Computed values

Task: estimate the DD-r2SCANH result for InGaZnO4 in R3m (P = 2.5 GPa).
Answer: theoretical smallest valence-to-conduction band gap at the same k-point 4.108 eV
As measured, InGaZnO4 (R-3m) at ambient pressure has a band gap of 3.27 eV (powder, optical gap).

Q: What does HSE06 give for In2Ga5As6Sb in R3m?
A: The theoretical smallest valence-to-conduction band gap at the same k-point is 0.270 eV.

Task: estimate the HSE06 result for K2Tl3InBr6 in C2 (ε_biax = +1.5% in the (001) plane).
Answer: theoretical smallest valence-to-conduction band gap at the same k-point 3.283 eV

Task: estimate the HSE06 result for LaSc5O9 in Cm (under uniaxial strain of -2.4% in the [010] direction).
Answer: theoretical smallest valence-to-conduction band gap at the same k-point 4.860 eV